Simulation summary

Task: estimate the r2SCAN result for KCuHgF6 (space group P312).
Answer: m* of holes parallel to the (001) plane 11 m_e

Q: What does r2SCAN+rVV10 give for CsK2Sb2Br9 (space group P-3m1, No. 164)?
A: The average electron effective mass is 0.43 m_e.

Task: estimate the r2SCAN result for NbRhIn (space group P6_3/mmc, No. 194).
Answer: Im ε_inter at ħω = 3 eV 15 and Im ε_inter at ħω = 5 eV 9.6

Task: estimate the r2SCAN result for Ag6Zn6Sn (space group Immm).
Answer: Im ε_inter at ħω = 3 eV 9.8 and Im ε_inter at ħω = 5 eV 3.3

Task: estimate the r2SCAN result for Pt2TiSi (space group Cmcm, No. 63) (remark: metallic, and in good metals electrons carry most of the heat).
Answer: K/G 2.91, longitudinal wave velocity 4.99 km/s, shear wave velocity 2.42 km/s, average elastic wave velocity vm 2.72 km/s, Debye temperature θD 329 K and amorphous limit of the lattice thermal conductivity 0.90 W m-1 K-1

Task: estimate the r2SCAN+U result for Sr3FeO4F (space group I4/mcm, No. 140).
Answer: elastic constant C11 146 GPa, elastic constant C12 60.5 GPa, elastic constant C13 61.9 GPa, elastic constant C33 191 GPa, elastic constant C44 54.2 GPa and elastic constant C66 55.2 GPa

Task: estimate the r2SCAN result for EuSiF6 (space group R-3m, No. 166).
Answer: principal component of the electric field gradient at the fluorine site 11.8 ×10²¹ V/m² and asymmetry parameter η of the F EFG tensor 0.40

Q: What does HSE06 give for Pd8Bi2S (space group Immm, No. 71)?
A: The calculated band gap is 0.00 eV.

Q: What does r2SCAN give for V3Cr2B6 (space group Cmmm, No. 65)?
A: The optical reflectivity R at 450 nm is 45 %, the optical reflectivity R at 550 nm is 51 %, the optical reflectivity R at 633 nm is 54 % and the optical reflectivity R at 650 nm is 54 %.

Task: estimate the r2SCAN result for SmTbCF2 (space group P3m1).
Answer: minimum Tb–F interatomic distance 2.39 angstrom, minimum Sm–F interatomic distance 2.45 angstrom and minimum Tb–C interatomic distance 2.56 angstrom

Q: What does r2SCAN give for TiTa (space group P2_1/m, No. 11)?
A: The resistivity–mean free path product along the worst axis is 16.9 ×10⁻¹⁶ Ω m² and the transport spin polarization Pt is 8 %.

Task: estimate the r2SCAN result for Y4RhCu3 (space group Pmm2, No. 25).
Answer: average Bader charge of Y 1.53 e, average Bader charge of Rh -1.92 e and average Bader charge of Cu -1.41 e

Task: estimate the r2SCAN result for Os-189 Moessbauer spectrometry of Ba3Ru2OsO9 (space group R-3m, No. 166).
Answer: Os IS (vs. 189Ir source) -0.12 mm/s

Task: estimate the r2SCAN+rVV10 shifted to the HSE06 gap result for NdHoH2Cl4 (space group P-6m2, No. 187).
Answer: RI (long-wavelength limit) 1.96, ε_inf 3.84, real part of the complex refractive index at 589 nm 2.00, optical birefringence (λ → ∞) 0.131, optical birefringence at 589 nm 0.147 and Abbe number Vd 31

Task: estimate the r2SCAN result for Pd6GaTe (space group P4/mmm).
Answer: Re(ε) at 633 nm -7.0 and ε2 at 633 nm 34

Q: What does r2SCAN give for La6PdAg5 (space group Cmmm)?
A: The wavelength of the dip in reflectivity is 600 nm and the reflectivity at the bottom of the spectral dip is 44 %.

Task: estimate the r2SCAN shifted to the HSE06 gap result for Li4RuSbO6 (space group C2, No. 5).
Answer: refractive index n for 589 nm light polarised normal to (001) 1.94, real part of the refractive index for E ∥ a at 589 nm 2.41 and b-axis refractive index at 589 nm 2.48

Task: estimate the r2SCAN result for HfCu2Zn10 (space group Fmmm).
Answer: elastic constant C11 174 GPa, elastic constant C12 76.8 GPa, elastic constant C13 81.0 GPa, elastic constant C22 197 GPa, elastic constant C23 87.8 GPa and elastic constant C33 186 GPa

Q: What does r2SCAN give for La2Ni4Ge3Sb (space group P-4m2)?
A: The volume-normalised absorption cross-section of a small spherical particle in water over 400–700 nm is 18 μm²/μm³ and the volume-normalised absorption cross-section of a small spherical particle in water over 700–1350 nm is 8.1 μm²/μm³.

Experimentally, Pd2In (Pnma) has a formation enthalpy of -181.2 kJ/mol (powder, 320 K, liquid-tin solution calorimetry).
Q: What does r2SCAN give for Pd2In (space group C2/m)?
A: The formation energy per atom is -0.56 eV/atom.

Task: estimate the r2SCAN result for YWN3 (space group Pm, No. 6).
Answer: calculated band gap 1.27 eV

Task: estimate the HSE06 result for Lu2Ge2O7 (space group C2/m, No. 12).
Answer: calculated smallest valence-to-conduction band separation at the same k-point 5.75 eV and calculated Eg (with SOC) 5.66 eV

Q: What does r2SCAN give for SrPt6B2 (space group P6/mmm)?
A: The platinum 5d occupation number per atom is 9.0, the centroid of the occupied Pt 5d PDOS (EF = 0) is -3.39 eV, the boron 2p occupation number per atom is 2.5 and the centroid of the occupied B 2p PDOS (EF = 0) is -5.26 eV.

Q: What does r2SCAN give for SrZnHf2N4 (space group Cmcm, No. 63)?
A: The K/G is 1.60, the longitudinal wave velocity is 5.92 km/s, the shear wave velocity is 3.46 km/s, the average elastic wave velocity vm is 3.84 km/s, the Debye temperature θD is 486 K and the amorphous limit of the lattice thermal conductivity is 1.3 W m-1 K-1.